Simulation summary

r²SCAN predicts that Ga2Ca3Te2O12 (I41/acd, #142) has a cell volume per atom of 13.0 Å³/atom. r²SCAN predicts that IrTbSi (Pnma, #62) has a cell volume per atom of 18.0 Å³/atom. Experiment gives it a volume of 17.88 Å³/atom (diffraction). r²SCAN gives MgBaSe2 (Pnma, #62) a cell volume per atom of 29.9 Å³/atom. r²SCAN+rVV10 gives KCuO2 (Cmcm) a cell volume per atom of 16.8 Å³/atom. Experiment gives it a volume of 17.39 Å³/atom (diffraction). r²SCAN+rVV10 gives InCsSbTe (C2/c, #15) a cell volume per atom of 42.4 Å³/atom. r²SCANh gives Ti15TeO32 (Cm) a cell volume per atom of 10.5 Å³/atom. r²SCAN predicts that ReRuB3 (P63mc) has a cell volume per atom of 9.5 Å³/atom. HSEsol predicts that Ta2Zn4O9 (P-3c1, #165) has a cell volume per atom of 10.7 Å³/atom. r²SCAN gives OsRe3HfY (P63mc, #186) a cell volume per atom of 17.6 Å³/atom. r²SCAN+rVV10 gives yttrium metaborate (P-1, #2) a cell volume per atom of 10.0 Å³/atom. r²SCAN+rVV10 predicts that Sn5In2Ru8Ta3BaCs (Pmm2, #25) has a cell volume per atom of 22.8 Å³/atom. r²SCAN gives Au2CaGe2 (I4/mmm, #139) a cell volume per atom of 20.4 Å³/atom. When it is measured, the volume is 20.08 Å³/atom (diffraction). r²SCAN+rVV10 gives GeSb2O6 (P312) a cell volume per atom of 12.2 Å³/atom. r²SCAN predicts that Co3NiSi4 (R3) has a cell volume per atom of 10.6 Å³/atom. r²SCAN predicts that Ta26CsS4 (P4/mmm, #123) has a cell volume per atom of 19.4 Å³/atom. r²SCAN predicts that Re7CN2 (P-6m2, #187) has a cell volume per atom of 11.8 Å³/atom. r²SCAN predicts that Au3Er3Sb4 (I-43d, #220) has a cell volume per atom of 23.7 Å³/atom. r²SCAN gives V6Sr4Ba6O25 (P1, #1) a cell volume per atom of 17.1 Å³/atom. r²SCAN predicts that MgSmSi (I4/mmm, #139) has a cell volume per atom of 22.8 Å³/atom. r²SCAN predicts that GaIr5Ta4 (P2/m, #10) has a cell volume per atom of 15.5 Å³/atom. r²SCAN gives cesium nitrate (Pa-3, #205) a cell volume per atom of 18.3 Å³/atom. In the lab, CsNO3 (P31) shows a volume of 18.00 Å³/atom (diffraction). r²SCAN gives RbGaF3 (Fm-3m) a cell volume per atom of 16.7 Å³/atom. r²SCAN predicts that LiCaLaWO6 (P21) has a cell volume per atom of 13.8 Å³/atom. r²SCAN+rVV10 gives Ba2PtH4 (I4/mmm) a cell volume per atom of 17.0 Å³/atom. r²SCAN predicts that GaAgSi3H2Cl3 (P-1, #2) has a cell volume per atom of 21.0 Å³/atom. r²SCAN+rVV10 gives Cd4Cs5As2Te2I3 (P4/mmm, #123) a cell volume per atom of 37.5 Å³/atom. r²SCAN+rVV10 gives Zn3RaSe4 (P3121, #152) a cell volume per atom of 26.1 Å³/atom. r²SCAN gives MoAs2S (P-1, #2) a cell volume per atom of 20.4 Å³/atom. GGA-PBEsol predicts that TiVMoN3 (R3) has a cell volume per atom of 9.2 Å³/atom. r²SCAN gives EuP5O14 (P21/c, #14) a cell volume per atom of 12.7 Å³/atom. r²SCAN gives zinc-blende GaP (F-43m) a cell volume per atom of 20.3 Å³/atom. Measurements on it find a volume of 20.24 Å³/atom (diffraction). r²SCAN+U gives Cu2PoO4 (I41/a) a cell volume per atom of 11.3 Å³/atom.